Simulation summary

Crystal & Symmetry & System & Method & Remark & Electron affinity at the semilocal level [eV] & Ionization potential (semilocal DFT) [eV] & expt. \\
\hline
strontium zinc oxide (101) surface & Pnma, no. 62 & - & DFT (r2SCAN) & - & 1.68 & 4.46 & - \\
Sr2CaWO6 (110) surface & I4/m, no. 87 & - & DFT (r2SCAN) & from the mean of two faces 0.9 eV apart; the crystal distorts in a learned potential & 2.02 & 5.57 & - \\
Ba2WO5 (001) surface & Pnma, no. 62 & - & r2SCAN+rVV10 & - & 0.79 & 4.04 & - \\
Li2In2SiSe6 (010) surface & Cc, no. 9 & - & r2SCAN+rVV10 & - & 4.50 & 6.45 & - \\
Rb2SnAs2Se6 (0001) surface & P-3, no. 147 & - & r2SCAN+rVV10 & - & 3.01 & 3.87 & - \\
Sm2Ti2O5S2 (001) surface & I4/mmm, no. 139 & - & r2SCAN+rVV10 & 4f levels left out & 5.27 & 6.44 & - \\
Na4WO5 & P-1 & (1-11) surface & r2SCAN+rVV10 & about 1.0 eV less on a face of like energy & 1.11 & 5.04 & - \\
rutile SnO2 & P42/mnm & (110) surface & r2SCAN+rVV10 & - & 6.30 & 8.32 & SnO2 (P42/mnm): electron affinity = 4.8 eV; SnO2 (rutile, P42/mnm): ionisation energy = 8.5 eV \\
ordered MoSe0.5S1.5 (0001) surface & P3m1, no. 156 & - & r2SCAN+rVV10 & edges about 0.4 eV higher on a face of like energy & 4.63 & 5.34 & - \\
barylite-1O (BaBe2Si2O7) & - & (010)-oriented surface & r2SCAN+rVV10 & about 0.6 eV less on a face of like energy & 0.28 & 6.93 & - \\
Mg2ZnS3 (010) surface & Cc, no. 9 & - & r2SCAN+rVV10 & - & 3.07 & 6.66 & - \\
Sr4Zr3TiO12 (001) surface & P-1, no. 2 & - & r2SCAN+rVV10 & from the mean of two faces 1.9 eV apart; about 1.5 eV more on a face of like energy & 2.02 & 5.16 & - \\
tetragonal strontium stannate (001) surface & I4/mcm, no. 140 & - & r2SCAN+rVV10 & from the mean of two faces 1.5 eV apart; about 1.7 eV more on a face of like energy; the crystal distorts in a learned potential & 2.63 & 5.26 & SrSnO3 (Pnma): ionisation energy = 7.923 eV (film, 11 nm, in situ UPS) \\
CuIn3Sb2Te2 (001) surface & P-4m2, no. 115 & - & r2SCAN+rVV10 & - & 4.57 & 4.85 & - \\
HfSnO4 (100) surface & Cmmm, no. 65 & - & DFT (r2SCAN) & - & 4.78 & 7.83 & - \\
Ag2CdSiTe4 (001) surface & I-42m, no. 121 & - & r2SCAN+rVV10 & - & 3.99 & 4.77 & - \\
Rb2CdSnTe4 (110) surface & I-42m, no. 121 & - & r2SCAN+rVV10 & about 2.1 eV more on a face of like energy & 2.27 & 3.33 & - \\
AgC3O3N2H3S (10-1) surface & P21/c, no. 14 & - & r2SCAN+rVV10 & - & 2.85 & 6.47 & - \\
Lu2Se2S (011) surface & Immm, no. 71 & - & r2SCAN+rVV10 & - & 4.61 & 5.80 & - \\
scheelite-type lanthanum arsenate (001) surface & - & - & r2SCAN+rVV10 & - & 2.48 & 7.46 & - \\
BiS2 & C2/m & (001) surface & r2SCAN+rVV10 & from the mean of two unlike faces & 3.80 & 5.06 & - \\
double perovskite strontium magnesium tungstate (100) surface & I4/m, no. 87 & - & r2SCAN+rVV10 & about 0.6 eV less on a face of like energy & 3.15 & 6.60 & - \\
K2Nb3F9 & C2/m & (001) surface & r2SCAN+rVV10 & - & 2.55 & 4.20 & - \\
fergusonite yttrium niobate (010) surface & - & - & r2SCAN+rVV10 & - & 3.60 & 7.71 & - \\
double perovskite NaLaMgTeO6 (001) surface & - & - & r2SCAN+rVV10 & the crystal distorts in a learned potential & 2.27 & 6.29 & - \\
Li2In2SiS6 (010) surface & Cc, no. 9 & - & r2SCAN+rVV10 & - & 4.32 & 6.91 & - \\
fergusonite gadolinium niobate (010) surface & - & - & DFT (r2SCAN) & - & 3.43 & 7.56 & - \\
BaSiTeO6 (2-1-12) surface & P312, no. 149 & - & r2SCAN+rVV10 & about 0.5 eV more on a face of like energy & 2.88 & 7.13 & - \\
CsHg2Br5 (001) surface & P21/m, no. 11 & - & r2SCAN+rVV10 & about 0.3 eV more on a face of like energy & 4.44 & 6.65 & - \\
Ag6CdBr8 (100) surface & Fm-3m, no. 225 & - & r2SCAN+rVV10 & - & 4.24 & 5.60 & - \\
SrBe(AsO4)F (010) surface & Cc, no. 9 & - & r2SCAN+rVV10 & a learned potential puts a cut that couldn't be used 0.27 J/m² lower & 4.18 & 9.41 & - \\
Bi4GeS7 (0001) surface & P-3m1, no. 164 & - & r2SCAN+rVV10 & - & 5.24 & 6.07 & - \\